crystal	space group	method	bulk modulus [GPa]	lab value
rhombohedral Sr2LaIrO6	R-3	MACE-MPA-0 (machine-learned potential)	115	-
NbAl5	P6322	DFT-PBE	106	-
rock salt ZrN	Fm-3m	DFT (r2SCAN)	264	bulk modulus 216 GPa (single crystal, from measured single-crystal elastic constants)
cubic CTiO4	F-43m	AM05	138	-
tetragonal SrAl2Te4	I422	DFT-PBEsol	28	-
zinc blende SnGe	-	DFT (LDA)	56	-
cubic Nb	Im-3m	DFT-PBEsol	188	bulk modulus 170.2 GPa (298 K, isothermal)
rhombohedral InGa4As2Sb3	R3m	PET-OMat-S (machine-learned potential)	47	-